Computed values

Ti₅AlC₂ (P-6m2) was studied in PET-OMAD-S (machine-learned potential), where its atomic volume equals 14 Å3/atom.
Sc₃Ni₂Hg (P4/mmm) was studied in r²SCAN, where its atomic volume equals 17 Å3/atom.
Hf2MoSiC4 (P3m1) (P3m1 order with 40% unlike pairs) was studied in GGA-PBEsol, where its atomic volume equals 13 Å3/atom.
Within MACE-MPA-0 (machine-learned potential), beta-PbO₂ is found to have an atomic volume of 15 Å3/atom. Experimentally, it has a volume of 13.88 Å³/atom (diffraction).